Computed values

orthorhombic W2MoSi6(001) surface (C222), d_slab = 6.6 Å
functional: GGA-PBEsol
work function φ: 4.36 eV

cubic AuSn2(111) surface (Fm-3m), d_slab = 11.6 Å
functional: revPBE
work function φ: 3.84 eV

monoclinic AgCuS2(010) surface (P21/c), d_slab = 4.7 Å
functional: GGA-PBE
work function φ: 5.95 eV

tetragonal CoRuGeSi(110) surface (P4mm), d_slab = 6.6 Å
functional: GGA-PBEsol
work function φ: 4.80 eV

Fe2Co, (010)-cut slab, parent-cubic {110} orientation, thickness of about 8 Å, with replacement of the outermost iron by ruthenium
functional: DFT-LDA
work function φ: 5.39 eV

rock-salt TiN (Fm-3m), (001) surface, 4.2 Å film
functional: GGA-PBEsol
work function φ: 2.65 eV
experiment: TiN (Fm-3m): work function = 3.74 eV (approximate value)

L12 AlFe3(111) surface, d_slab = 8.3 Å
functional: DFT-LDA
work function φ: 4.88 eV

body-centered cubic Tl(111) surface, d_slab = 12.6 Å
functional: GGA-PBE
work function φ: 3.62 eV
experiment: Tl (β, Im-3m): work function = 3.78 eV (polycrystal, 533 K, photoemission)

tetragonal TiRuNiAl(110) surface (P4mm), d_slab = 10.7 Å
functional: r²SCAN
work function φ: 4.56 eV

tetragonal NaZnSb(100) surface (P4/nmm), d_slab = 6.6 Å
functional: GGA-PBEsol
work function φ: 3.52 eV

orthorhombic TiMoTe4 (Pmn21), free-standing 2D crystal, number of layers: 2
functional: vdW-DF-cx
remark: doubtful
work function φ: 4.95 eV

PtAu, (110)-cut slab, slab thickness ca. 12 Å, Miller indices {100} referred to the underlying cubic lattice
functional: GGA-PBE
work function φ: 5.49 eV

TiNbRu2, (110)-cut slab, thickness ≈ 9 Å, Co substituted for the outermost Ru
functional: r²SCAN
work function φ: 4.13 eV

C40 NbSi2(0001) surface (P6422), d_slab = 4.4 Å
functional: GGA-PBEsol
work function φ: 4.40 eV
experiment: NbSi2 (P6222): work function = 4.19 eV (298 K)

monoclinic Co3Se4(001) surface, d_slab = 15.8 Å
functional: DFT-LDA
remark: doubtful
work function φ: 5.07 eV

trigonal Ti4Al2CN(11-20) surface (P-3m1), d_slab = 7.6 Å
functional: DFT-LDA
work function φ: 3.37 eV

orthorhombic NbW(010) surface (Cmmm), d_slab = 4.5 Å
functional: DFT-LDA
work function φ: 4.80 eV

Cs2NF (Imm2), (100) surface, 3.7 Å film
functional: GGA-PBEsol
remark: doubtful
work function φ: 4.09 eV

1T-TiSe2, free-standing 2D crystal, 1 ML
functional: optB88-vdW
work function φ: 5.48 eV

orthorhombic NbNi3(100) surface (Pmmn), d_slab = 8.4 Å
functional: r²SCAN
work function φ: 4.76 eV

Na3Sn, (100)-cut slab, thickness ≈ 10 Å, La substituted for the outermost Na
functional: GGA-PBEsol
work function φ: 2.87 eV

SrAlSi (P-6m2), (11-20) surface, 6.4 Å film
functional: GGA-PBEsol
remark: doubtful
work function φ: 3.66 eV

RuNi, (101)-cut slab, parent-cubic {111} orientation, thickness of about 8 Å, with replacement of the outermost nickel by silver
functional: PBE+SOC
work function φ: 4.32 eV

MoSSe, arsenic dopant on a sulfur site in a sheet, 25% As doping
functional: revTPSS
remark: doubtful
work function φ: 5.25 eV

rhombohedral Pt2STe (R3m), free-standing 2D crystal, number of layers: 4
functional: GGA-PBE
remark: doubtful
work function φ: 4.60 eV

TaNb3, (110)-cut slab, thickness ≈ 12 Å, Au substituted for the outermost Nb
functional: GGA-PBEsol
work function φ: 4.73 eV

orthorhombic TiSi(010) surface (Cmmm), d_slab = 4.1 Å
functional: GGA-PBE
work function φ: 3.36 eV

tetragonal MnFeNi2(100) surface (I-4m2), d_slab = 3.5 Å
functional: GGA-PBEsol
remark: not the ground state
work function φ: 4.32 eV

tetragonal WMnAs(100) surface (P4/nmm), d_slab = 7.5 Å
functional: GGA-PBE
remark: doubtful
work function φ: 4.74 eV

Nb(110) surface, d_slab = 4.7 Å
functional: GGA-PBE
work function φ: 4.43 eV
experiment: work function = 4.63 eV ((110) face)

monoclinic FeCoSi4(100) surface (C2/m), d_slab = 12.3 Å
functional: r²SCAN
remark: doubtful
work function φ: 5.13 eV

delafossite CuInO2(10-10) surface, d_slab = 3.8 Å
functional: PBE+U
work function φ: 4.88 eV